First-principles data

Compound  Symmetry  System  experiment  Theory  Atomic volume [Å^3/atom]
Sr2Au3Si  Pmm2  -  -  HSE12s+SOC  25.0
HfWSSe3  P3m1  -  -  rVV10  22.7
MgAg2Al2  C2/m  under 1.5 GPa pressure  -  r²SCAN  17.1
cubic Na3Sb  -  ε_biax = +0.75% in the (001) plane  unstrained Na3Sb (P63/mmc): volume 29.48 Å³/atom (diffraction)  PBEsol  26.0
RuO4  C2/c  under 1.5 GPa pressure  -  BEEF-vdW  16.2
BaAl2Po4  I422  -  -  PBEsol  36.4
Pb4SeTe3  P4/mmm  +3% biaxial strain in the (110) plane  -  MACE-MPA-0 (machine-learned potential)  35.9
WTlOI2Br2  C2/m  -  -  vdW-DF3-opt2  28.6